First-principles data

MoNbN2 (P3m1) by MACE-MPA-0 (machine-learned potential) -> second-order elastic constant C44 9.71 GPa, ν_VRH 0.445, v_L (polycrystal) 5.480 km s⁻¹, aggregate shear-wave velocity V_S 1.728 km s⁻¹, θ_D from elastic constants 252.2 K
YNbC2 (R-3m) by MACE-MPA-0 (machine-learned potential) -> second-order elastic constant C44 122.3 GPa
trigonal Sn₅Ge₇Si₄ (P3m1) by PET-OMAD-S (machine-learned potential) -> second-order elastic constant C44 24.47 GPa
rhombohedral magnesium tin nitride (MgSnN₂) (R3m) by PET-MAD-S 1.6 (machine-learned potential) -> second-order elastic constant C44 52.67 GPa, ν_VRH 0.281, v_L (polycrystal) 6.475 km s⁻¹, aggregate shear-wave velocity V_S 3.571 km s⁻¹, θ_D from elastic constants 490.3 K
trigonal PbGe₂S₃ (P-3m1) by PET-MAD-S 1.6 (machine-learned potential) -> second-order elastic constant C44 53.07 GPa, ν_VRH 0.251, v_L (polycrystal) 4.422 km s⁻¹, aggregate shear-wave velocity V_S 2.549 km s⁻¹, θ_D from elastic constants 299.7 K
trigonal tellurium (P3₁21) by DFT-LDA -> second-order elastic constant C44 60.85 GPa, ν_VRH 0.254, v_L (polycrystal) 3.647 km s⁻¹, aggregate shear-wave velocity V_S 2.095 km s⁻¹, θ_D from elastic constants 220.2 K [lab value: C44 = 30.9 GPa (at room temperature, on a single crystal), Poisson's ratio = 0.33 (hexagonal), longitudinal speed of sound = 2610 m/s (hexagonal, 293 K), transverse speed of sound = 1.41 km/s (polycrystal, 98% dense, ultrasonic pulse-echo), Debye temperature = 153 K (low-temperature value)]
YGaTl (P-62m) by SevenNet-l3i5 (machine-learned potential) -> second-order elastic constant C44 12.21 GPa
cubic germanium carbide (GeC) (Fm-3m), in the SiC lattice by DFT (PBEsol) -> second-order elastic constant C44 258.9 GPa
tungsten (W) by DFT-LDA -> second-order elastic constant C44 156.6 GPa, ν_VRH 0.295, v_L (polycrystal) 5.354 km s⁻¹, aggregate shear-wave velocity V_S 2.885 km s⁻¹, θ_D from elastic constants 385.4 K [lab value: C44 = 161 GPa (bcc, single crystal, 298 K), Poisson's ratio = 0.28 (bulk), longitudinal speed of sound = 5410 m/s (polycrystal, drawn), transverse speed of sound = 2.883 km/s (297 K, isotropic average from single-crystal elastic constants), Debye temperature = 310 K (bcc, 298 K)]
MnPdNi6 (P4/mmm) by PET-OMat-S (machine-learned potential) -> second-order elastic constant C44 113.6 GPa
chalcopyrite cadmium tin arsenide by DFT (r2SCAN) -> second-order elastic constant C44 35.12 GPa, ν_VRH 0.300, v_L (polycrystal) 4.020 km s⁻¹, aggregate shear-wave velocity V_S 2.150 km s⁻¹, θ_D from elastic constants 234.3 K [lab value: transverse speed of sound = 2.06 km/s, Debye temperature = 234 K (from lattice thermal conductivity and specific heat near 4 K)]
tetragonal Cs₂Sn₂Cl₃Br₃ (P4mm) by PET-OMAD-S+D3(BJ) (machine-learned potential) -> second-order elastic constant C44 4.37 GPa, ν_VRH 0.314
cubic nickel disilicide (NiSi₂) (Fm-3m) by DFT (PBE) -> second-order elastic constant C44 70.75 GPa, ν_VRH 0.347, v_L (polycrystal) 6.634 km s⁻¹, aggregate shear-wave velocity V_S 3.210 km s⁻¹, θ_D from elastic constants 451.8 K
rhombohedral ZrSi₅C₆ (R3) by PET-OMAD-S (machine-learned potential) -> second-order elastic constant C44 122.0 GPa, ν_VRH 0.245, v_L (polycrystal) 9.671 km s⁻¹, aggregate shear-wave velocity V_S 5.619 km s⁻¹, θ_D from elastic constants 829.9 K
trigonal MnVP₂ (P-3m1) by SevenNet-0 (machine-learned potential) (remark: doubtful: it relaxed to a cell whose proportions differ from the given one's by over 8%) -> second-order elastic constant C44 120.0 GPa, ν_VRH 0.310, v_L (polycrystal) 6.399 km s⁻¹, aggregate shear-wave velocity V_S 3.358 km s⁻¹, θ_D from elastic constants 482.9 K
LaRu3SiSb (P-6m2) by PET-OMAD-S (machine-learned potential) -> second-order elastic constant C44 83.44 GPa
Ga2NP (P-4m2) by MACE-MPA-0 (machine-learned potential) -> second-order elastic constant C44 43.42 GPa
HgCd3S3Se (P3m1) by DFT (PBE) -> second-order elastic constant C44 13.73 GPa, ν_VRH 0.358, v_L (polycrystal) 3.628 km s⁻¹, aggregate shear-wave velocity V_S 1.707 km s⁻¹, θ_D from elastic constants 190.1 K
rhombohedral HfVCN (R3m) by PET-OMat-S (machine-learned potential) -> second-order elastic constant C44 145.8 GPa, ν_VRH 0.253, v_L (polycrystal) 6.635 km s⁻¹, aggregate shear-wave velocity V_S 3.817 km s⁻¹, θ_D from elastic constants 575.5 K
tetragonal HfAl (P4/mmm) by PET-MAD-S 1.6 (machine-learned potential) -> second-order elastic constant C44 97.33 GPa, ν_VRH 0.268, v_L (polycrystal) 4.603 km s⁻¹, aggregate shear-wave velocity V_S 2.590 km s⁻¹, θ_D from elastic constants 324.9 K
greenockite (cadmium sulphide) by Stillinger-Weber (force field) -> second-order elastic constant C44 39.02 GPa [lab value: C44 = 15.04 GPa (hexagonal, single crystal, constant electric field)]
rhombohedral SrBaO₂ (R-3m), under 4 GPa by PET-MAD-S 1.6 (machine-learned potential) -> second-order elastic constant C44 60.48 GPa
trigonal In₃Al₅P₈ (P3m1) by PET-MAD-S 1.6 (machine-learned potential) -> second-order elastic constant C44 32.41 GPa, ν_VRH 0.276, empirically estimated Vickers hardness 5.970 GPa, v_L (polycrystal) 6.165 km s⁻¹, aggregate shear-wave velocity V_S 3.428 km s⁻¹, θ_D from elastic constants 403.0 K
hexagonal Ba₂Ag₂PAs (P-6m2) by PBE+D3 -> second-order elastic constant C44 27.69 GPa